Computed values

Formula	Symmetry	Functional	Remark	Result	experiment
CoP2O6	C2	r2SCAN+U	-	crystallographic density D_x 3.06 g/cm3	-
Cs2NiGeBr6	P-3m1	r2SCAN meta-GGA	-	calculated E_gap 1.55 eV	-
LaPt2Sn2	P2_1/m	r2SCAN meta-GGA	-	formation energy -0.99 eV per atom	-
Li2FeO3	Cmc21	r2SCAN meta-GGA	-	calculated E_gap 0.61 eV	-
Mg2ZnS3	C2/m	r2SCAN+rVV10	-	crystallographic density D_x 3.42 g/cm3; decomposition energy ΔE_d (compound minus competing phases) 108 meV per atom; cohesive energy per atom 3.77 eV per atom	-
LiIrO3	Fddd	r2SCAN meta-GGA	the magnetic order is undecided	max. atomic moment 0.79 μB; net magnetization 0.42 T; absolute value of the spin polarization at E_F 79 %; energetic preference for ferromagnetism over the lowest-lying alternative ordering 4 meV per magnetic atom	-
Li3PtTl	R3m	r2SCAN meta-GGA	-	magnetization M 0.00 μB per atom	-
KZnSb	P2_13	r2SCAN meta-GGA	-	formation energy -0.42 eV per atom	-
vacancy-ordered double perovskite Rb2HfBr6	-	r2SCAN+rVV10	-	crystallographic density D_x 4.66 g/cm3; decomposition energy ΔE_d (compound minus competing phases) -83 meV per atom; cohesive energy per atom 3.78 eV per atom	-
TaNb2SiB	Cmcm	DFT (PBE)	-	mean atomic volume 14.9 Å3/atom	-
FeNiAl2	P4/mmm	r2SCAN meta-GGA	-	formation energy -0.43 eV per atom	AlFe0.5Ni0.5 (alloy, Pm-3m): formation enthalpy -89 kJ/mol (high-temperature direct synthesis calorimetry)
Sc(ClO4)(SO4)	Fmm2	PBE0	-	mean atomic volume 14.5 Å3/atom	-